{"formula": "SnAg2Cu", "sg": "Fm-3m", "case": "at 12 GPa", "xc": "GGA-PBEsol", "remark": "doubtful", "avg. Fermi velocity vF [10⁵ m/s]": 12.02}
{"formula": "zinc-blende CdTe", "sg": "F-43m", "case": "biaxially strained by +1.5% in the (001) plane", "xc": "Stillinger-Weber (force field)", "volume per atom [Å3/atom]": 35.0, "measured": "unstrained CdTe (F-43m): volume = 34.01 Å³/atom (diffraction)"}